Computed values

- Tl2Fe3Ti (P4/mmm): PBEsol computed electronic band gap 0.00 eV
- Al2VTi3N2 (P-3m1): HSE06 computed electronic band gap 0.00 eV
- ordered In0.4Al0.6P0.2As0.8 (Imm2): HSE06 computed electronic band gap 1.93 eV
- 27H-silicon carbide, +1% biaxial strain in the (0001) plane, other dimensions held: PBEsol computed electronic band gap 1.83 eV; vs experimental value: unstrained SiC (4H, P63mc): band gap 3.25 eV (300 K)
- HfTiS3Se (Pm), +0.5% biaxial strain in the (100) plane: rev-vdW-DF2 (remark: doubtful: the gap is so narrow that the bands may be crossed or inverted) computed electronic band gap 0.02 eV
- Bi2Te3-type In2Te3 (R-3m), at 1 GPa: HSE06+D3(BJ) computed electronic band gap 0.00 eV; vs experimental value: In2Te3 (α, F-43m) at ambient pressure: band gap 1.1 eV (298 K)
- cubic niobium(IV) carbide, +1.6% biaxial strain in the (110) plane, other dimensions held: LDA computed electronic band gap 0.00 eV; vs experimental value: unstrained NbC (Fm-3m): band gap 0 eV (a metal, no gap)
- ordered ZrIrSi0.75Ge0.25 (Pm), -1.5% uniaxial strain along [100]: r2SCAN computed electronic band gap 0.00 eV
- L12 SnPd3 (Pm-3m): PBEsol+DMFT computed electronic band gap 0.00 eV
- Mg2Pb3S5 (R3m): HSE06 computed electronic band gap 2.07 eV
- RbPH (P1): RS-DDH computed electronic band gap 3.75 eV
- LaKCl4 (P4/mmm): LDA+SOC computed electronic band gap 3.45 eV
- Na2TiN2 (P-3m1), on the lattice of Cu2TiN2: r2SCAN (remark: doubtful: the gap is so narrow that the bands may be crossed or inverted) computed electronic band gap 0.09 eV
- Ge3SeTe2 (Pmmn): HSE06 computed electronic band gap 0.62 eV
- vanadium(III) fluoride (VF3) (Pm-3m), spins up-up-down-down: HSE06 (remark: doubtful: the run may have ended in a false, metastable or unconverged electronic or spin state) computed electronic band gap 2.37 eV
- U3O8 (P-62m), started as P-62m: HSE12s (remark: doubtful) computed electronic band gap 0.00 eV; vs experimental value: U3O8 (Amm2): band gap 1.89 eV (film, UV-vis spectroscopy)
- Co9InSn2 (P-3m1): LDA computed electronic band gap 0.00 eV
- NbTaHf (P3m1): WC computed electronic band gap 0.00 eV
- FeKP (P4/nmm), at 1.5 GPa: BLYP computed electronic band gap 0.00 eV
- Pb3Be2S5 (C2/m): HSE06 computed electronic band gap 1.21 eV
- ordered In0.8Al0.2P0.8Sb0.2 (Imm2), on the lattice of In4AlAs4Sb: HSE06 computed electronic band gap 0.60 eV
- ZnAg2AsSeS3 (Cc): HSE06 (remark: doubtful: the cells may differ in a second way, such as a distortion that only some of them made, so their differences needn't come from the stated change) computed electronic band gap 0.00 eV
- ordered BaSn0.5Ge0.5O3 (P4/mmm): HSE06 computed electronic band gap 1.86 eV
- Bi2GeO5 (Cmc21), +2% biaxial strain in the (100) plane, other dimensions held: r2SCAN computed electronic band gap 2.91 eV; vs experimental value: Bi2GeO5 (orthorhombic, Cmc21): optical gap 3.35 eV (powder, nanostructure, from absorption edge near 370 nm, nanosheet microflowers, UV-vis diffuse reflectance)
- α-oxygen (O): HSE06+D3 computed electronic band gap 4.30 eV
- ordered Sn0.6Si0.1Ge0.3 (Imm2), at 2 GPa: PBEsol computed electronic band gap 0.00 eV
- Co3ZrHf2 (P4/mmm): r2SCAN computed electronic band gap 0.00 eV
- Mn2HfCa3O9 (P-3m1): SCAN0 computed electronic band gap 4.49 eV
- VCu3SSe3 (R3m): HSE06 computed electronic band gap 1.77 eV
- HgCsSbCl6 (P312): TPSSh computed electronic band gap 3.19 eV
- Y3PSb2 (P-3m1), +1.5% biaxial strain in the (0001) plane, other dimensions held: rev-vdW-DF2 computed electronic band gap 0.00 eV
- Ag2IrI6 (R-3): HSE06+D3(BJ) computed electronic band gap 0.00 eV